DFT results

At the HSE06 + one-dimensional multiphonon theory level, the Zr_Al defect in AlN (μ_tot(q = 0) = 1 μB, μ_tot(q = -1) = 2 μB) (remark: depends on where the coupling is taken; such values missed their lab check badly, and real capture can be far faster) shows an electron trapping cross-section at 300 K, direct multiphonon mechanism, trap charge 0 before capture of 2.4e-18 cm², an electron trapping cross-section at 150 K, direct multiphonon mechanism, trap charge 0 before capture of 3.2e-18 cm², an electron trapping cross-section at 450 K, direct multiphonon mechanism, trap charge 0 before capture of 2.1e-18 cm², a Cn (300 K, direct multiphonon capture, defect charge q = 0 before capture) of 5.2e-11 cm³/s and a thermal activation energy of σn near 300 K, electron capture at q = 0 of -0.01 eV.
According to PBEsol, InP [F-43m] (sheared along [11-2] on (111) with all other stress components relaxed to a constant 2 GPa hydrostatic tension, stress and strain in excess of their hydrostatic values) has a shear stress (true) at 1.4% applied shear strain of 0.35 GPa, a shear stress (true) at 3.5% applied shear strain of 0.85 GPa, a shear stress (true) at 7% applied shear strain of 1.60 GPa, a shear stress (true) at 10.5% applied shear strain of 2.25 GPa, a shear stress (true) at 14% applied shear strain of 2.80 GPa and a shear stress (true) at 17.5% applied shear strain of 3.26 GPa.
According to r2SCAN on r2SCAN+rVV10 geometries, a surface Mo atom (bonded to 10 Mo, and to I of the adsorbate; level with the adsorbate-free surface's top heavy atom; one of 6 alike) beside intact adsorbed HfI4 on bare Mo(110) surface (at a coverage of 0.89/nm²) (remark: partly dissociated, with a bond stretched by over 18%) has an atoms-in-molecules (AIM) charge on Mo in the ground state of 0.06 e and a Mo Bader charge (core-hole state, incl. hole charge) of -0.38 e.
At the r2SCAN+rVV10 level, a surface Cu atom (bonded to 9 Cu, and to C of the adsorbate; 0.1 Å above the adsorbate-free surface's top heavy atom; one of 2 alike) beside intact adsorbed tricarbonyl(1,3-cyclohexadiene)ruthenium on bare Cu(111) surface (at a coverage of 1.14/nm²) (remark: at best metastable, as a reacted form is lower) shows a min. Cu-Cu bond distance of 2.52 Å, a largest bond length d(Cu–Cu) of 2.59 Å and a surface–adsorbate Cu–C bond length of 2.01 Å.
At the ωB97M-V//r2SCAN+rVV10 level, the ligand transfer F* + Al(CH3)3 → CH3* + AlF(CH3)2, which hands CH3 to a top Hf atom (originally bonded to 5 F and 3 O) on fluorinated m-HfO2(-111) with 18.3 F/nm² (lateral cell area of 1.31 nm²) (remark: r2SCAN+rVV10 missed its lab check on barriers; a higher saddle may lie on the way; the starting site has a lower form; the surface is metastable, as it has a lower form) shows an intrinsic activation energy (relative to the adsorbed reactant) of 0.36 eV, an energy of the transition state relative to the isolated reactants of -0.45 eV, an ETS − E_products(ads) of 0.76 eV and an overall energy barrier, desorption included (largest energy rise from any state to any later state) of 1.39 eV.
According to HSE06 on r2SCAN geometries, an In atom (bonded to 5 O; 3.97 Å from the defect) at an O vacancy (charge +2; the missing O was bonded to 2 Ga and 1 Zn; nearest metals Zn at 2.3 Å, Ga at 2.5 Å, Ga at 2.7 Å, In at 3.3 Å and Ga at 3.8 Å) in amorphous InGaZnO4 with a low mass density of 5.24 g cm⁻³ (remark: such values missed their lab check, which had only other elements; a learned potential made the glass; includes a lasting rearrangement of the glass) has a ¹¹⁵In quadrupolar coupling constant C_Q of 165 MHz.
At the transition-state theory on optB88-vdW//r2SCAN+rVV10 level, tetrakis(dimethylamido)hafnium adsorbed on a full inhibitor layer of ethanol (bound by EtOH + OH* → C2H5O* + H2O; 5.6 per nm²) on Cu native-oxide surrogate, Cu2O(100) with 5.6 bridging OH per square nanometer (1.43 nm² slab cell, gas phase at 10 Pa) (remark: not checked against measurements; with estimated vibrations) shows a lg θeq for molecular adsorption at 250 °C, with no reactions considered of -8.5.
According to HSE06, an O atom (bonded to 1 Si at 1.66 Å and 3 Ga at 2.21 to 2.27 Å; 1.0 Å into the β-Ga2O3 from the interface) in a stack of a-SiO2/(-201) β-Ga2O3 heterostructure (remark: one small model of the interface) has a net charge on O from ground-state IAO population analysis of -0.82 e.
At the r2SCAN+rVV10 level, one H2O molecule in amorphous-phase Si2N2O (most favorable site in one cell, center to nearest glass atom 2.23 Å before insertion, shortest contact after insertion 1.69 Å for H–N, no thermal motion) (remark: a learned potential made the glass; for the intact gas, which may also react with the glass) shows a net AIM charge on the molecule of -0.06 e, a maximum intramolecular bond distance of 1.006 Å, a greatest distance moved by any atom of the glass of 0.22 Å and a strain energy E_strain of the host glass of 0.69 eV.
At the r2SCAN+rVV10 + harmonic transition-state theory on rescaled r2SCAN geometries and vibrations level, interstitial boron diffusion in Ru [P6_3/mmc] (slowest diffusion direction, parallel to the (001) plane) (remark: the same calculation in r2SCAN missed its lab check on diffusivities) shows a log₁₀ D (D in m²/s) at 100 °C of -32.9, a log₁₀ D (D in m²/s) at 400 °C of -20.6, a log₁₀ D (D in m²/s) at 800 °C of -14.9, an Arrhenius activation energy Ea of diffusion at 400 °C of 2.04 eV and a log10 D0 (D0 in m²/s, T = 400 °C) of -5.4.
In experiments on Cu7Cd4As (Pnnm), a = 7.125, b = 9.883, c = 5.09 Å (293 K, diffraction, on the paper's own axes). According to r²SCAN, Cu7Cd4As [Pnnm] (lattice parameters ordered b > a > c) has a lattice constant a of 7.122 Å, a lattice parameter b of 9.846 Å and a c-axis length of 5.066 Å.
At the r2SCAN+rVV10 level, perovskite SrTiO3 ((111) film clamped to the lattice of SrIrO3, space group Cc) (remark: not checked against measurements) shows a mean strontium–ligand distance of 2.752 Å, a d_min of Sr bonds of 2.627 Å, an effective number of neighbours coordinating strontium of 11.6, a maximum strontium offset with respect to its site in the ideal structure of 0.07 Å, a mean titanium–ligand distance of 1.952 Å and a d_min of Ti bonds of 1.897 Å.
At the BEEF-vdW on rescaled rev-vdW-DF2 geometries level, S at a subsurface interstitial site of Al-terminated RuAl(100) (S areal density 1.4 nm⁻², energetically preferred site in the top 2.15 Å of the solid) (remark: the same calculation in rev-vdW-DF2 missed its lab check on pure metals; a host atom moved far off its site; metastable, as a structure with a displaced host atom lies over 1 eV lower) shows an absorption energy (S referenced to gas-phase H2S − H2, negative = exothermic) of 2.47 eV and an energy relative to the S adatom of 4.24 eV.
At the ωB97M-V//r2SCAN+rVV10 level, a full inhibitor layer of butylphosphonic acid (bound by BuPO3H2 + OH* → PC4H10O3* + H2O) on amorphous TiO2 surface bearing 4.1 OH groups per nm² (1.46 nm² surface unit cell, packing density 3.4 molecules/nm²) (remark: r2SCAN+rVV10 missed its lab check on layers' densities and losses; one patch of a glass that a learned potential made) shows a mean ΔE_rxn per molecule of -1.36 eV and a re-adsorption reaction energy of the least strongly bound molecule of -1.17 eV.
According to r2SCAN+rVV10, SiMe3(NHSiMe3) adsorbed on amorphous SiO2 with 4.1 Si-CH3 per nm² (molecular adsorption, coverage 0.69 nm⁻²) (remark: one small patch, and a learned potential made the glass) has a q_ads (Bader, net) of 0.01 e and an adsorption-induced change in vacuum level, ΔE_vac of 0.21 eV.
At the TASK level, an O vacancy near the (1-100)-oriented 4H-SiC/SiO2 interface (a-SiO2 side, 0.3 Å from interface 2, site with 2 Si nearest neighbors) (remark: one site in one model; one charge is only metastable; the same calculation in HSE06 missed its lab check) shows a (+2/+1) charge transition level above the VBM of 4H-SiC of -0.14 eV, a (+2/0) charge transition level above the VBM of 4H-SiC of -0.19 eV and a (+1/0) charge transition level above the VBM of 4H-SiC of -0.23 eV.